Simulation summary

crystal & symmetry & case & method & volume [Å^3/atom] & observed \\
\hline
AlB2-type VB$_2$ & P6/mmm & at 15 GPa & DFT (LDA) & 7.2 & VB2 (P6/mmm) at ambient pressure: volume 7.93 Å³/atom (295 K, diffraction) \\